First-principles data

formula	symmetry	case	experiment	theory	remark	volume [Å³/atom]
LaAlS3	R-3c, rhombohedral	-	-	PET-MAD-S 1.6 (machine-learned potential)	-	20.5
MoRhNi2	P4/mmm, tetragonal	-	-	DFT-r2SCAN	-	12.5
C2H8ClN5O	P-1, triclinic	-4.5% uniaxial strain parallel to [001]	unstrained C2H8ClN5O (P-1): volume = 9.67 Å³/atom (120 K, diffraction)	rVV10	doubtful: the cell isn't fully relaxed	9.4
HfTiVTa2C5	Pm, monoclinic	under biaxial strain of +0.8% in the (001) plane	-	DFT-HSE06	-	10.8
Y4RuNi3	P4/mmm, tetragonal	-	-	DFT-r2SCAN	-	19.2
Na3GaI4	I4/mmm	+1.5% uniaxial strain along [110]	-	AM05	-	34.8
Ni2AgIn4	R-3m, rhombohedral	-	-	vdW-DF3-opt2	-	19.9
MgGeN2 (magnesium germanium nitride)	R-3m, rhombohedral	+1% uniaxial strain parallel to [1-100]	-	DFT (LDA)	-	9.3
UB12 (uranium dodecaboride)	Fm-3m, cubic	-	volume = 8.01 Å³/atom (diffraction)	r2SCAN-L	-	7.9
TaSn2S3Se3	P3m1	-	-	r2SCAN+D3(BJ)	-	23.3
Au12Zn3Cu	Im-3m	-2.4% biaxial strain in the (001) plane	-	PET-OMAD-S (machine-learned potential)	-	15.8
OsHBr2Cl4	C2/m, monoclinic	-	-	CHGNet 0.3.0+D3(BJ) (machine-learned potential)	-	24.4
MnGa2	I4/mmm, tetragonal	-	-	PET-OMat-S (machine-learned potential)	-	13.7
Ti3MoSi4	Pmmm, orthorhombic	under biaxial strain of -1.5% in the (001) plane	-	SOGGA	-	13.8
KLuO2	R-3m	-	-	MS-PBEl	-	15.7
W4IrPt3	Fmm2, orthorhombic	+0.8% uniaxial strain parallel to [010]	-	PET-OMat-S (machine-learned potential)	-	15.5
Ru7Al3	C2/m, monoclinic	-	-	HSE12s	-	13.3
CuCdGaS3	Cc, monoclinic	P1 chemical order, 71% hetero-pairs	-	SevenNet-0 (machine-learned potential)	-	21.3
Au8Sn3	C2/m, monoclinic	-	-	DFT-PBEsol	-	19.0
AuS2Cl	C2221	-	-	HSE06+D3	-	25.2
InTe (indium monotelluride)	Fm-3m, cubic	-	volume = 29.22 Å³/atom (diffraction)	MACE-MPA-0 (machine-learned potential)	-	31.2
SiO2 (silicon dioxide)	P6222, hexagonal	-	volume = 13.23 Å³/atom (diffraction)	DFT-r2SCAN	-	13.6
TaCu2	Fd-3m, cubic	under biaxial strain of -0.8% in the (110) plane	-	ADP (force field)	-	14.3
Li4ZnP2	R-3m	-	-	DFT-r2SCAN	-	18.0